(11-20) TiWC2 surface in R-3m, 4.5 Å film
functional: DFT (LDA)
average distance from each atom to its closest neighbor: 2.068 angstrom
film thickness t from the outermost nuclear positions: 3.078 angstrom
minimum distance between any two atoms: 2.025 angstrom

Ga3AlN3P in Cm
functional: DFT (r2SCAN)
remark: doubtful
hole effective mass (harmonic mean over directions): 0.380 m_e

BiF3 in Pnma, (001) surface, 7.6 Å film
functional: WC
remark: doubtful: it includes the strain energy of another functional's geometry
surface formation energy: 0.60 J/m^2

CdHgZnS3 in P3m1
functional: MACE-MPA-0 (machine-learned potential)
volume: 24.5 Å³/atom

murdochite-type Ni6MnO8 in Fm-3m
functional: DFT (PBE)
remark: not the ground state
a-axis lattice constant: 8.394 angstrom
expt.: a = 8.32 Å (diffraction)

2H-MoTe2 in P63/mmc
functional: rev-vdW-DF2
a-axis lattice constant: 3.538 angstrom
c-axis length: 14.13 angstrom
density: 7.614 g/cm3
average distance from each atom to its closest neighbor: 2.729 angstrom
mean interlayer distance: 7.065 angstrom
expt.: a = 3.519, c = 13.964 Å (2H, slightly Te-deficient, MoTe2-x with x 0.01-0.1), density 7780 kg/m³

(10-10) InGa2P3 surface in P63mc, 3.4 Å film
functional: AM05
electron affinity χ: 3.17 eV

WGeSi in Cmcm, As substituting for Si, 1 in 12
functional: DFT (PBE)
ΔE_sub: 0.93 eV

Zn2PBr in P3m1
functional: PBE+D3(BJ)
bulk modulus B0: 37 GPa

(100) CsCuCl2Br surface in Cmcm, 10.8 Å film
functional: DFT (PBEsol)
largest on-site spin moment: 0.524 μ_B

RhCuAl4 in I422, (100) surface, 12.0 Å film
functional: PET-MAD-S 1.6 (machine-learned potential)
surface formation energy: 1.66 J/m^2

ZB GaAs
functional: DFT (PBE)
a-axis lattice constant: 5.748 angstrom
expt.: a = 5.653 Å (single crystal, n-type, net donors 1e16 cm-3)

Ti4BNS2 in P-3m1, neutral point defect V_{B}, 32-atom cell, from the pure elements
functional: PET-OMAD-S (machine-learned potential)
E_f: 1.54 eV

PbS, isolated sheet
functional: DFT (r2SCAN)
hole effective mass (harmonic mean over directions): 0.193 m_e

ScInO3 in R32
functional: MACE-MPA-0+D3(BJ) (machine-learned potential)
Hill shear modulus: 69.87 GPa
Hill-averaged Young's modulus: 183.9 GPa
elastic stiffness coefficient c11: 278.0 GPa
elastic stiffness coefficient c12: 140.1 GPa
elastic stiffness coefficient c13: 111.2 GPa
elastic stiffness coefficient c33: 229.7 GPa

BaCd2P2 in P-3m1
functional: DFT (PBE)
a-axis lattice constant: 4.451 angstrom
c-axis length: 7.601 angstrom
expt.: a = 4.402 Å (powder, Guinier X-ray diffraction)